Within r²SCAN+rVV10, Ge3S2Te4 in P3m1 (+0.5% biaxial strain in the (0001) plane) is found to have an atomic volume of 26 Å³ per atom.

Within DFT-r2SCAN, cerium(III) nitride in Fm-3m ((111) in-plane biaxial strain of -0.5%) is found to have an atomic volume of 16 Å³ per atom. Measurements on unstrained CeN (Fm-3m) find a volume of 15.73 Å³/atom (diffraction).

Within HSE12, CdAlPTe in R3m is found to have an atomic volume of 26 Å³ per atom.

Cd3MnTe4 in R3m (spins antiparallel between neighbouring (0001) planes) was studied in DFT-r2SCAN, where its atomic volume equals 35 Å³ per atom.